[PBEsol] Co-Ni-Cu compound CoNi4Cu5 (P-6m2), +1.5% equibiaxial strain in (0001): total magnetic moment per atom = 0.18 μ_B/atom
[r²SCAN] monoclinic nickel diphosphide, +1.6% equibiaxial strain in (100): lowest optical phonon frequency at Γ (imaginary shown as negative) = 124.0 cm⁻¹
[SCAN] scandium gallium aluminum oxide ScGaAl2O6 (R3): calculated minimum direct energy gap = 4.813 eV
[PBE] silver copper bromide Ag3CuBr4 (R-3m): V/N = 23.5 Å^3/atom
[PBE] PbSrHfZrO6 (F-43m): V/N = 14.5 Å^3/atom
[GW (G0W0 from PBE)] monoclinic HfO2 (P21/c), -1.5% biaxial strain in the (100) plane: calculated E_g = 5.50 eV [expt.: unstrained HfO2 (monoclinic, P21/c): band gap 5.7 eV]
[PET-MAD-S 1.6 (machine-learned potential)] InAlN2 (P-6m2), at 4 GPa: V/N = 12.3 Å^3/atom
[PBE] PdRuFe4 (Cmme), -1.2% biaxial strain in the (001) plane: maximum first-shell Pd–neighbour separation r_max = 3.059 Å, relative change in the (001) interplanar spacing = 0.916 %
[PBE] V-Ni-Sn compound VNiSn (Cmcm): largest local magnetic moment (spin contribution) = 1.720 μB
[MEAM (force field)] Fe13Co3 (P4/mmm): V/N = 11.6 Å^3/atom
[PET-OMAD-S (machine-learned potential)] Ti2SSe3, 2D sheet, uniaxial strain of -0.75% in the sheet plane, transverse to the shortest primitive vector: E_strain = 0.336 meV atom⁻¹, uniaxial stress (tension positive) = -0.431 N/m
[SevenNet-0 (machine-learned potential)] Ti-W-Cu compound TiWCu2 (P4mm) (remark: doubtful: it relaxed to a cell whose proportions differ from the given one's by over 8%): heat of formation = -0.06 eV per atom
[PBE] Al3NAs2 (I-4m2): lowest optical phonon frequency at Γ (imaginary shown as negative) = 84.35 cm⁻¹
[PW91] PbTiO2S (P4/mmm): calculated E_g = 0.25 eV
[SevenNet-l3i5 (machine-learned potential)] GeSi3C3Sn (P3m1): V/N = 14.3 Å^3/atom
[PBEsol] indium aluminum oxide InAlO3 (P63/mmc), +0.5% equibiaxial strain in (0001): relative change in the (0001) interplanar spacing = -0.439 %
[PET-OMat-S (machine-learned potential)] InAlPSb (R3m), +1.2% biaxial strain in the (0001) plane: V/N = 28.4 Å^3/atom
[LDA] CuPt-ordered In2PAs (R3m) (remark: doubtful): arithmetic mean of the Voigt and Reuss shear moduli = 29.56 GPa, VRH-averaged elastic modulus E = 76.85 GPa, C11 = 109.3 GPa, C12 = 46.53 GPa, C13 = 36.64 GPa, C33 = 118.5 GPa
[r²SCAN] GaInBN3 (P3m1): density = 6.023 g/cm³, average nearest-neighbor distance = 1.786 Å, lattice parameter a = 3.123 Å, lattice parameter c = 7.747 Å, In-site bond length averaged over the 4 nearest neighbours = 2.075 Å
[optB88-vdW] hexagonal La2O3 (P-3m1): V/N = 16.6 Å^3/atom [expt.: La2O3 (Ia-3): volume 18.62 Å³/atom (diffraction)]
[r²SCAN] scandium(III) phosphate (ScPO4) (I-4), +2.4% (001) biaxial strain, out-of-plane dimension fixed (remark: doubtful): directionally averaged hole effective mass (harmonic mean) = 2.101 m_e
[PBE] tantalum titanium silicide TaTi3Si4 (Pmmm), +1% equibiaxial strain in (100): maximum first-shell Ti–neighbour separation r_max = 2.954 Å, relative change in the (100) interplanar spacing = -0.907 %
[LDA] Fe3CoPdNi (P4mm): density of states within about 0.2 eV of the Fermi energy = 1.101 states/eV per atom, spin polarisation of the electronic states near the Fermi level = -64.92 %, largest local magnetic moment (spin contribution) = 2.695 μB
[PBE] A15 V3Ge (Pm-3n), using the V3Si cell parameters: density of states within about 0.2 eV of the Fermi energy = 1.483 states/eV per atom, largest local magnetic moment (spin contribution) = 0.000 μB
[PET-MAD-S 1.6 (machine-learned potential)] Nb2AlC MAX phase (P63/mmc), at 12 GPa: lowest optical phonon frequency at Γ (imaginary shown as negative) = 94.49 cm⁻¹
[EAM (force field)] PtNiCu6 (P4/mmm), +4.5% biaxial strain in the (001) plane, other dimensions held: E_strain = 34.24 meV atom⁻¹, mean in-plane stress σ_∥ (positive = tensile) = 8.603 GPa
[SevenNet-l3i5 (machine-learned potential)] otavite (CdCO3) (R-3c): V/N = 12.1 Å^3/atom [expt.: volume 11.39 Å³/atom (diffraction)]
[PBE] barium strontium hafnium oxide BaSrHf2O6 (P4/mmm), using the BaSrTi2O6 cell parameters: average nearest-neighbor distance = 2.150 Å, Hf-site bond length averaged over the 6 nearest neighbours = 1.994 Å
[MACE-MPA-0 (machine-learned potential)] TiSi3C4 (P3m1): V/N = 11.3 Å^3/atom
[PBE] rock-salt TiN (Fm-3m): isotropic aggregate V_S = 5.878 km/s, Debye temperature from elastic wave velocities = 912.0 K [expt.: transverse speed of sound 5.72 km/s (Brillouin scattering), Debye temperature 636 K (rock-salt (B1))]
[PBE] chalcopyrite-type zinc silicon diphosphide: directionally averaged hole effective mass (harmonic mean) = 0.267 m_e, arithmetic mean of the Voigt and Reuss shear moduli = 53.92 GPa, VRH-averaged elastic modulus E = 133.3 GPa, C11 = 134.8 GPa, C12 = 56.10 GPa [expt.: hole mass 0.4 m_e]
[GFN1-xTB (tight binding)] Ge2Sn9C (P3m1): V/N = 29.3 Å^3/atom